| Crystal | Space group | System | Functional | Magnetization M [μ_B/atom] | observed |
|---|---|---|---|---|---|
| CrIr3Si4 | R3 | - | DFT-PBEsol | 0.09 | - |
| CePtSi2 | Cmcm | +1% biaxial strain in the (100) plane | DFT (LDA) | 0.06 | - |
| Cr2As | P4/nmm | - | DFT (LDA) | 0.00 | - |
| Ba2FeMoO6 | P4/mmm | - | DFT-PBE | 0.38 | Ba2FeMoO6 (Fm-3m): net moment = 0.39 μB/atom (give or take 0.1, with Fe on 1.5% of the Mo sites, at 5 K, by SQUID magnetometry, on a polycrystal) |
| CoAg2Cu5 | P3m1 | -0.75% uniaxial strain along [1-100] | WC | 0.20 | - |
| Pr3InC | Pm-3m | - | DFT-PBE | 1.25 | - |
| MnFe4B2P | I4/mcm | - | DFT-PBE | 1.06 | MnFe4B2P (alloy, tetragonal Cr5B3 type, I4/mcm): saturation moment per atom = 0.9387 μB (5 K, SQUID magnetometry) |
| VSnSe4 | P-3m1 | +2% uniaxial strain along [11-20] | PBE+D3(BJ) | 0.19 | - |